Compound; Space group; Functional; Atomic volume [Å³ per atom]; lab value
AlInO3; R3c; PET-OMat-S (machine-learned potential); 10.5; -
LuLaS3; P21/m; GGA-PBE; 24.7; -
W2CsO6; Fd-3m; GGA-PBEsol; 15.4; -
AgPt; P4/mmm; GGA-PBEsol; 15.7; -
Sc5GaN6; C2/m; PET-MAD-S 1.6+D3(BJ) (machine-learned potential); 10.9; -
In4AsP3; P-43m; DFT-LDA; 25.5; -
Co2MoB4; Immm; GGA-PBEsol; 8.0; volume = 8.34 Å³/atom (diffraction)
CuInTe2; I-42d; r²SCAN; 30.3; volume = 29.33 Å³/atom (diffraction)